double perovskite Sr2AlSbO6 by DFT (PBE) (remark: doubtful) => hole effective mass mh* harmonically averaged over directions 0.953 m_0
Mn3Sn (P63/mmc), no spin by RPBE (remark: doubtful: it includes the strain energy of another functional's geometry) => total energy relative to the ferromagnetically initialized calculation 311.0 meV per Mn atom
tetragonal Sr2TiNbO6 (#123), uniaxial strain ε = +2.4% along [001] by DFT (PBEsol) => unit-cell edge length a 3.945 Å, c 8.106 Å, ρ_calc 5.425 g/cm³, mean nearest-neighbour distance 2.134 Å, shortest bond length from Nb to its first coordination sphere 1.972 Å, maximum first-shell Nb–neighbour separation r_max 2.033 Å
La2LuAl3S9 (Cmmm), at 6 GPa by PET-OMat-S (machine-learned potential) => mean atomic volume 19.1 Å³/atom
HfSeO, sheet by HSE06@PBE (remark: doubtful) => conduction band minimum below the vacuum level 1.97 eV
4H-GeC (#186), starting from the P63mc structure by r2SCAN+rVV10 => E_form 0.32 eV atom⁻¹
orthorhombic Hf2ZrMoN4 (#25) by MACE-MPA-0 (machine-learned potential) (remark: without LO-TO splitting) => highest optical phonon frequency at Γ 479 cm^-1
orthorhombic Ga3AlPAs3 (#38), uniaxial strain ε = +1.6% along [010] by GLLB-SC => CBM effective mass 0.07 m_0
tetragonal Li2Hf2O5 (#123) by DFT (PBE) => CBM effective mass 0.52 m_0
SiGe3 (P-4m2), +3.6% biaxial strain in the (001) plane by SevenNet-l3i5 (machine-learned potential) => mean atomic volume 23.7 Å³/atom
Cu2Sb-type MnAlGe (#129), -3% [001] uniaxial strain, lateral dimensions fixed by DFT (PBE) => theoretical energy gap 0.00 eV [measured: unstrained MnAlGe (P4/nmm): band gap = 0 eV (metallic, no gap)]
Ti2CN (R-3m), +1.5% uniaxial strain along [1-100] by DFT (PBE) => mean atomic volume 10.0 Å³/atom
tetragonal Ge5SiN8 (#82) by DFT (PBE) => CBM effective mass 0.24 m_0
tetragonal CsGeBrCl2 (#123) by DFT (PBE) => theoretical energy gap 0.74 eV
ScB3Sb4 (Imm2), at 3 GPa by hybrid DFT (HSE06) => theoretical energy gap 0.00 eV
hexagonal CsTiBr3 (#194), +1% isotropic strain within the (0001) plane by PET-OMat-S (machine-learned potential) => E_strain 0.525 meV/atom, mean in-plane stress σ∥ (positive = tensile) 0.238 GPa
tetragonal AuI (#138) by PBE+D3 => mean atomic volume 32.3 Å³/atom [measured: volume = 32.48 Å³/atom (diffraction)]
rock-salt CeSb, -2% isotropic strain within the (001) plane by DFT (PBEsol) (remark: doubtful) => density of states within about 0.2 eV of the Fermi energy 3.029 states/eV per atom, spin polarization near EF 80.54 %
tetragonal CoIrAl2 (#123), lattice parameters set to CoAgAl2 values by DFT (PBEsol) (remark: doubtful) => avg. Fermi velocity vF 4.820 10⁵ m/s
tetragonal CsBrF (#139) by HSE06@PBE => theoretical Eg^dir 3.894 eV
cubic SiSn (#221) by MACE-MPA-0 (machine-learned potential) => E − E(C222) 162.4 meV/atom
tetragonal Cd3SeTe2 (#119), uniaxial strain ε = -2.4% along [100] by DFT (PBE) => hole effective mass mh* harmonically averaged over directions 0.109 m_0, E_strain 2.489 meV/atom, σ_uniaxial (tensile > 0) -0.970 GPa
TiPtSe2Te2 (P3m1), +1.5% biaxial strain in the (0001) plane, other dimensions held by PBE+D3(BJ) (remark: doubtful: the average over energy may be far from the value at the Fermi level itself, and can even change the other way) => density of states within about 0.4 eV of the Fermi energy 0.415 states/eV per atom
Ti3Co2Ni2Si5 (Pmm2), +3% biaxial strain in the (001) plane by DFT (PBE) => maximum first-shell Ti–neighbour separation r_max 2.966 Å, out-of-plane strain normal to (001) -2.729 %